Simulation summary

r²SCAN run on Eu₂O₂Se (space group P3̄m1), -1% uniaxial strain parallel to [112̄0] finished: mean atomic volume = 19 Å^3/atom
PBEsol run on KBa₂O₆At (space group R3̄) finished: mean atomic volume = 17 Å^3/atom
PBEsol run on zircon (ZrSiO₄), under biaxial strain of +1% in the (110) plane finished: mean atomic volume = 11 Å^3/atom; vs measured: unstrained ZrSiO4 (I41/amd): volume 10.99 Å³/atom (diffraction)
HSE06 run on Al₅P₃AsSb (space group R3m) finished: mean atomic volume = 23 Å^3/atom
LDA run on LaGa (space group P2₁/m) finished: mean atomic volume = 26 Å^3/atom
PBEsol run on Y₂AuO₂ (space group I4/mmm) finished: mean atomic volume = 17 Å^3/atom
PET-OMat-S (machine-learned potential) run on Na2AsPS4 (space group P1) finished: mean atomic volume = 25 Å^3/atom
HISS+SOC run on Ba₂ZnO₂BrCl (space group Cm) finished: mean atomic volume = 24 Å^3/atom